Crystal  Space group  Case  Method  Remark  Ionization energy [eV]  measured
InGaNAs  R3m  (11-20) surface, 3.7 Å film  LDA  -  5.6  -
HfNCl  R-3m, rhombohedral  two-dimensional structure, 2 layers  GGA-PBEsol  -  6.6  -
orthorhombic MgSiN2  Pna2_1, orthorhombic  (100) facet, 13.2 Å film  HSE06@PBE  -  5.7  -
ordered Cd0.5Zn0.5Te  R3m, rhombohedral  (11-20) facet, 9.0 Å film  HSE06@PBE  -  5.7  -
quartz-type GeO2  -  (0001) facet, 7.6 Å film  GGA-PBEsol  -  8.2  -
1T-HfS2  P-3m1, trigonal  two-dimensional structure, 4 layers  PBE+D3(BJ)  -  6.3  -
InGaS2  R3m  sheet, 4 layers  vdW-DF  doubtful  6.3  -
ordered Cd0.75Hg0.25Te  Cm, monoclinic  (010) facet, 4.6 Å film  GGA-PBEsol  -  5.5  -
WSeTe  P6_3mc, hexagonal  two-dimensional structure, 4 layers  LDA  doubtful  5.6  -
Hf2N2ClBr  R3m  sheet, 1 layer  PBE+D3(BJ)  doubtful  6.3  -
chalcopyrite AgGaS2  I-42d  (110) surface, 18.0 Å film  r2SCAN+D4  -  6.2  -
InN  F-43m, cubic  (110) facet, 3.6 Å film  GGA-PBE  -  5.4  -
Ga2AlP3  Imm2, orthorhombic  (010) facet, 11.7 Å film  r2SCAN+D3(BJ)  -  5.7  -
SnSe2  -  two-dimensional structure  r2SCAN+D3(BJ)-ATM  -  6.3  -
MgZn2Te3  Imm2, orthorhombic  (100) facet, 4.4 Å film  GGA-PBEsol  -  5.5  -
ordered AlAs0.5P0.5  Pmc2_1, orthorhombic  (010) facet, 20.4 Å film  GGA-PBE  -  5.4  -
rock salt SrO  Fm-3m, cubic  (001) facet, 15.6 Å film  GGA-PBE  -  3.6  -
NaSrAs  P-62m, hexagonal  (10-10) facet, 20.2 Å film  GGA-PBEsol  -  2.8  -
Si5C  I-4m2, tetragonal  (100) facet, 3.6 Å film, hydrogen-capped  GGA-PBE  -  4.4  -
orthorhombic GeSe  -  two-dimensional structure, 1 layer  rev-vdW-DF2  -  4.7  GeSe (orthorhombic (GeS-type, Pnma)): ionisation energy = 5.47 eV (photoemission)
GaAl2P3  P3m1, trigonal  (11-20) facet, 5.8 Å film  GGA-PBE  -  5.6  -
PdTeSe  P3m1, trigonal  (11-20) facet, 3.9 Å film  GGA-PBEsol  -  4.3  -
BiSbSeTe2  R3m, rhombohedral  two-dimensional structure, 3 layers  r2SCAN+rVV10  doubtful  5.0  -
rutile HfO2  -  (001) facet, 6.4 Å film  LDA  -  6.8  -